We ran hybrid DFT (HSE06) on S on Cl's site in Pb2NbO2(SeO3)2Cl in P21 (remark: further charges may be stable) and found that its charge-state transition level (3+/2+) referenced to the VBM is 1.46 eV, its charge-state transition level (3+/2+) under the CBM is 2.14 eV, its charge-state transition level (2+/-) referenced to the VBM is 1.52 eV and its charge-state transition level (2+/-) under the CBM is 2.08 eV. When antisite Ta on the Li sublattice in ferroelectric lithium tantalate in R3c is calculated with r²SCAN with HSE06 band edges (remark: further charges may be stable), the charge-state transition level (4+/3+) referenced to the VBM is 4.33 eV, the charge-state transition level (4+/3+) under the CBM is 1.06 eV, the charge-state transition level (3+/2+) referenced to the VBM is 4.33 eV and the charge-state transition level (3+/2+) under the CBM is 1.05 eV. When the (10-10) facet of Ge3 La4 S12 in R3c (Ge termination above LaS, from the bulk band edges) is calculated with DFT (r2SCAN), the ionization potential is 5.4 eV. We ran PBE0 on F on O's site next to Ga on Hf's site in HfZrO4 in Pc (an ordered alloy) (remark: the host may rearrange around F_O–Ga_Hf(-2)) and found that its charge-state transition level (0/2-) referenced to the VBM is 5.38 eV. When a Mn-for-Al substitution in Al<sub>2</sub>Se<sub>3</sub> (aluminum selenide) in Cc (position 4a, x/a = 0, y/b = 0.07, z/c = 0) is calculated with hybrid DFT (HSE06), the charge-state transition level (0/-) referenced to the VBM is 0.46 eV and the charge-state transition level (0/-) under the CBM is 2.43 eV. When interstitial Sb in SbO2F in Cc is calculated with r²SCAN with HSE06 band edges (remark: further charges may be stable), the PL band width W(300 K) for electron capture by the +4 state is 0.54 eV. We ran hybrid DFT (HSE06) on Si vacancy in HfSiO4 in I41/amd (remark: v_Si(0) can rearrange into a lower defect; v_Si can rearrange into a lower defect) and found that its total magnetic moment in charge state 0 is 2 μ_B. We ran hybrid DFT (HSE06) on a pair made of a Sn-for-Ga substitution and a Mg-for-Ga substitution in wurtzite gallium nitride in P6<sub>3</sub>mc and found that its total magnetic moment in charge state 0 is 0 μ_B. We ran DFT (r2SCAN) on a random solid solution of Sr<sub>2</sub>Mg<sub>0.5</sub>Ca<sub>0.5</sub>WO<sub>6</sub> in I4/m (remark: The cell didn't keep the structure that is given, since the atoms of one kind of site moved 0.32 Å together, so its values are those of a distorted form) and found that its mean atomic volume is 13 Å³/atom. We ran r²SCAN+rVV10 on Au1 Np1 O8 Te2 in C2/m and found that its exfoliation energy normalised by in-plane area is 48.0 meV Å⁻², its energy cost per atom of exfoliating a layer is 137 meV atom⁻¹, its monolayer ionization energy is 4.65 eV and its electron affinity of the monolayer is 4.56 eV. When a F-for-S substitution in 2H-molybdenum disulfide in P6<sub>3</sub>/mmc is calculated with hybrid DFT (HSE06), the zero-phonon line for electron capture in charge state +1 is 0.89 eV, the lattice reorganization energy λ (e⁻ capture, initial q = +1) is 0.35 eV, the avg. phonon energy (e⁻ capture at q = +1) is 22 meV, the Huang–Rhys factor S (lower bound, electron capture, q = +1) is 15.9, the classical energy barrier to non-radiative electron capture by the defect in charge state +1 is 0.21 eV and the peak emission energy E<sub>em</sub> for electron capture at charge +1 (if radiative) is 0.54 eV. We ran r²SCAN with HSE06 band edges on an O interstitial in Sn<sub>2</sub>O(CN<sub>2</sub>) (tin(II) oxide carbodiimide) in Pccn (in equilibrium with the host's decomposition products) (remark: further charges may be stable) and found that its energy of formation for net charge 0 with the electron chemical potential at the VBM is 1.44 eV and its energy of formation for net charge -2 with the electron chemical potential at the VBM is 2.92 eV. When a pair made of a Zn-site vacancy and a Li-for-Zn substitution in InGaZnO<sub>4</sub> (IGZO) in P2/m (long-range-ordered alloy) is calculated with hybrid DFT (HSE06) (remark: the host may rearrange around Li_Zn–v_Zn(0); the host may rearrange around v_Zn(+1); a lower state of v_Zn(+1) may be missing), the E<sub>bind</sub> (Li<sub>Zn</sub>[-] + V<sub>Zn</sub>[+] ⇌ (Li<sub>Zn</sub>–V<sub>Zn</sub>)[0], energy cost of separating the pair) is 0.71 eV. When the (001) facet of Al2 Mn1 in Cmcm (Al2 Mn1 termination above Al2 Mn1) is calculated with DFT (r2SCAN), the surface formation energy is 1.7 J/m^2. We ran DFT (r2SCAN) on the (111) surface of Li2O in Fm-3m (ending in Li over O) and found that its scalar surface stress ½ Tr f (positive if tensile) is 1.7 N/m. We ran DFT (r2SCAN) on the (100) facet of Co2 Sc1 in Fd-3m (half a layer of Sc termination above 2 Co) and found that its scalar surface stress ½ Tr f (positive if tensile) is 1.5 N/m. We ran r²SCAN with HSE06 band edges on antisite Zr on the Sr sublattice in SrZrF<sub>6</sub> (strontium hexafluorozirconate) in Cmme (remark: further charges may be stable) and found that its unpaired-spin count for q = +2 is 0.00, its unpaired-spin count for q = +1 is 1 and its unpaired-spin count for q = 0 is 2. We ran DFT (r2SCAN) on the (001) surface of La4Ni2Zn3 in P2/m (ending in La over La and Ni) and found that its work function Φ is 2.6 eV. We ran r²SCAN+rVV10 on the (001) surface of CuSiO3 in Pmma (ending in O (out of SiO) over Si (out of SiO) and 2 O, from the bulk band edges) and found that its CBM depth below vacuum is 5.1 eV. When Ca in dilute solid solution in Bi8 Se9 in R-3m is calculated with r²SCAN+rVV10 (remark: it replaces Bi), the solution energy E<sub>sol</sub> at solute saturation is 0.15 eV and the ΔV is -7.2 Å³ per solute atom. We ran hybrid DFT (HSE06) on a pair made of an Al-site vacancy and an Y-for-Al substitution in alpha-alumina (remark: Y_Al–v_Al can rearrange into a lower defect; v_Al can rearrange into a lower defect) and found that its E<sub>bind</sub> (Fermi energy at mid-gap, energy cost of separating the pair) is 0.70 eV, its E<sub>bind</sub> (Fermi energy at the conduction band edge, energy cost of separating the pair) is 0.70 eV and its E<sub>bind</sub> (neutral defects, energy cost of separating the pair) is 0.94 eV. When a neutral O-site vacancy in O6 Ti2 W1 in C2/m (Wyckoff 8j, x = 0.17, y = 0.17, z = 0.76, oxygen-rich growth) is calculated with r²SCAN+U, the formation energy E<sub>f</sub> is 5.5 eV. We ran r²SCAN+rVV10 on the (111) facet of Cd1 Dy2 S4 in Fd-3m (half a layer of Dy termination above Cd, from the bulk band edges) (remark: 4f levels left out) and found that its CBM depth below vacuum is 3.5 eV. We ran DFT (r2SCAN) on the (112) facet of Ag1 Bi1 Cr2 O8 in I-4 (O termination above O, O and O, from the bulk band edges) and found that its ionization potential is 7.3 eV. When a neutral Y-site vacancy in Ge2 Pt1 Y1 in Immm (Wyckoff 4i, x = 0, y = 0, z = 0.2, yttrium-rich growth) is calculated with DFT (r2SCAN), the formation energy E<sub>f</sub> is 3.1 eV. When a neutral O-site vacancy in scheelite-type zirconium germanate (O-rich limit) is calculated with DFT (r2SCAN), the formation energy of the unrelaxed defect is 5.26 eV and the change in total magnetic moment is 0.0 μ_B. We ran r²SCAN with HSE06 band edges on antisite Ti on the Mg sublattice in karrooite (magnesium dititanate) in Cmcm (remark: further charges may be stable) and found that its charge-state transition level (2+/+) referenced to the VBM is 3.73 eV and its charge-state transition level (2+/+) under the CBM is 0.75 eV. We ran DFT (r2SCAN) on the (0001) facet of hexagonal iron monostannide (Fe<sub>3</sub>Sn termination above 2 Sn) and found that its work function Φ is 4.7 eV. When FeSn (hexagonal kagome (alternating Fe3Sn and Sn2 layers), P6/mmm) is measured, the work function is 4.1 eV (film, (0001) face, secondary electron cut-off photoemission). When a H interstitial defect in ordered WSe<sub>0.5</sub>S<sub>1.5</sub> in Pm is calculated with r²SCAN+rVV10 with HSE06 band edges, the photoluminescence linewidth at 300 K for recombination of a valence-band hole with the defect in charge state 0 is 0.17 eV. We ran hybrid DFT (HSE06) on an O-site vacancy in ordered Mg<sub>0.25</sub>Zn<sub>0.75</sub>O in Pmn2<sub>1</sub> (position 2a, x/a = 0, y/b = 0.17, z/c = 0.62) (remark: further charges may be stable) and found that its charge-state transition level (2+/0) referenced to the VBM is 1.96 eV and its charge-state transition level (2+/0) under the CBM is 1.24 eV. When a Li-for-Zn substitution in Zn<sub>2</sub>SnO<sub>4</sub> (zinc orthostannate) in Cmmm is calculated with r²SCAN with HSE06 band edges (remark: further charges may be stable), the charge-state transition level (0/-) referenced to the VBM is 1.08 eV and the charge-state transition level (0/-) under the CBM is 1.40 eV. When Si on Ga's site in TaPtGa in F-43m (in the growth that favours it most) is calculated with r²SCAN with HSE06 band edges (remark: further charges may be stable), the ΔH<sub>f</sub> (E<sub>F</sub> = E<sub>VBM</sub> + E<sub>g</sub>/2) is 0.16 eV.